First-principles data

With PET-OMAD-S+D3(BJ) (machine-learned potential), we obtain for orthorhombic CdAs2 (cadmium arsenide) [Pna2_1, no. 33] a formation enthalpy of 0.08 eV/atom. Experiment gives CdAs2 (I4122) a formation enthalpy of -17.6 kJ/mol (298.15 K).
Calculations on monoclinic BaSr3N2FBr [P2/m, no. 10] with r²SCAN yield a formation enthalpy of -1.81 eV/atom.
With vdW-DF-cx, we obtain for InGa2N2As [Imm2] a formation enthalpy of -0.21 eV/atom.
With GGA-PBEsol, we obtain for trigonal Co-Ag compound CoAg [P3m1, no. 156] a formation enthalpy of 0.27 eV/atom.
With GGA-PBEsol, we obtain for IrInO4 [P21/c] a formation enthalpy of -1.13 eV/atom.
With r2SCAN+SOC, we obtain for orthorhombic CsBr3 (cesium bromide) [Pnma, no. 62] (remark: doubtful: it includes the strain energy of another functional's geometry) a formation enthalpy of -1.24 eV/atom. In the lab, it shows a formation enthalpy of -432.6 kJ/mol (298.15 K, National Bureau of Standards evaluation of measurements).
Calculations on monoclinic FeAsSe [P2_1/c, no. 14] with r2SCAN+rVV10 yield a formation enthalpy of -0.24 eV/atom.
With DFT-LDA, we obtain for tetragonal La-Ru-Ni-Ga compound LaRuNiGa2 [P4/nmm, no. 129] (remark: doubtful: it includes the strain energy of another functional's geometry) a formation enthalpy of -0.48 eV/atom.
With r2SCAN+SOC, we obtain for tetragonal Ca2Cu4Ga3Si (calcium copper gallium silicide) [P-4m2, no. 115] a formation enthalpy of -0.33 eV/atom.
With r²SCAN, we obtain for monoclinic ordered Hg0.4Zn0.6S0.6Te0.4 [Cm, no. 8] a formation enthalpy of -0.52 eV/atom.
Calculations on rhombohedral Sc-Pt-Cu-Ga compound Sc4PtCu2Ga [R-3m, no. 166] with HSE (remark: doubtful: it includes the strain energy of another functional's geometry) yield a formation enthalpy of -0.72 eV/atom.
With r2SCAN+rVV10, we obtain for Ta3VSe10 [Pm] (remark: doubtful: it includes the strain energy of another functional's geometry) a formation enthalpy of -0.50 eV/atom.
Calculations on monoclinic ordered Mg0.5Zn0.5Ge0.5Si0.5O3 [Cc, no. 9] with DFT-LDA (remark: doubtful: it includes the strain energy of another functional's geometry) yield a formation enthalpy of -2.47 eV/atom.
Calculations on MnPt3Sb8 [R-3] with GAM (remark: not the ground state; doubtful: it includes the strain energy of another functional's geometry) yield a formation enthalpy of -0.07 eV/atom.
Calculations on orthorhombic CsIO3 [Pmn2_1, no. 31] with PBEsol+D3(BJ) (remark: doubtful: it includes the strain energy of another functional's geometry) yield a formation enthalpy of -1.12 eV/atom. In experiments on CsIO3 (phase not stated), the formation enthalpy is -526.3 kJ/mol, or -1.091 eV/atom (298 K).
With GGA-PBEsol, we obtain for Ba3Ga2Si4 [C2/m] a formation enthalpy of -0.49 eV/atom.
Calculations on monoclinic Ge2PtSe2Te2 [C2/m, no. 12] with r2SCAN+D3(BJ) yield a formation enthalpy of -0.28 eV/atom.
Calculations on Co5GeSi4 [P4/m] with GGA-PBEsol yield a formation enthalpy of -0.43 eV/atom.
With r2SCAN-L, we obtain for orthorhombic Ti-Co-Ir compound TiCoIr [Imma, no. 74] (remark: doubtful: it includes the strain energy of another functional's geometry) a formation enthalpy of -0.40 eV/atom.
Calculations on rhombohedral Pd3Au3Ag3In5Sn [R3, no. 146] with PET-OMat-S (machine-learned potential) yield a formation enthalpy of -0.22 eV/atom.
With WC, we obtain for VPt12Zn3 [P4/mmm] (remark: doubtful: it includes the strain energy of another functional's geometry) a formation enthalpy of -0.39 eV/atom.
With SCAN, we obtain for orthorhombic RaAg2SnS4 (radium silver tin sulfide) [I222, no. 23] (remark: doubtful: it includes the strain energy of another functional's geometry) a formation enthalpy of -0.89 eV/atom.
Calculations on orthorhombic Zn3V2O8 (zinc vanadium oxide) [Cmce, no. 64] with N12 yield a formation enthalpy of -1.90 eV/atom.
Calculations on HfZr3C2 [P-3m1] with MS-B86bl (remark: doubtful: it includes the strain energy of another functional's geometry) yield a formation enthalpy of -0.67 eV/atom.
With HSE, we obtain for PtSeTe [P21/m] (remark: doubtful: it includes the strain energy of another functional's geometry) a formation enthalpy of -0.46 eV/atom.
With HSE, we obtain for tetragonal Hf4NbN4 (hafnium niobium nitride) [I4/m, no. 87] (remark: doubtful: it includes the strain energy of another functional's geometry) a formation enthalpy of -1.56 eV/atom.
With AM05, we obtain for RhPt2Ni5 [I4/mmm] (remark: doubtful: it includes the strain energy of another functional's geometry) a formation enthalpy of -0.03 eV/atom.
Calculations on VSn2S5Se [Cm] with vdW-DF (remark: doubtful: it includes the strain energy of another functional's geometry) yield a formation enthalpy of -0.55 eV/atom.
Calculations on tetragonal VW2Si6 (vanadium tungsten silicide) [I4/mmm, no. 139] with GGA-PBEsol yield a formation enthalpy of -0.48 eV/atom.
With r²SCAN, we obtain for orthorhombic Ge7C [Pmm2, no. 25] a formation enthalpy of 0.27 eV/atom.
Calculations on tetragonal HfTaSi (hafnium tantalum silicide) [P4/mbm, no. 127] with r²SCAN yield a formation enthalpy of -0.70 eV/atom.
Calculations on monoclinic Ag3Sc2AlO6 (silver scandium aluminum oxide) [C2/m, no. 12] with r2SCAN+rVV10 (remark: doubtful: it includes the strain energy of another functional's geometry) yield a formation enthalpy of -2.44 eV/atom.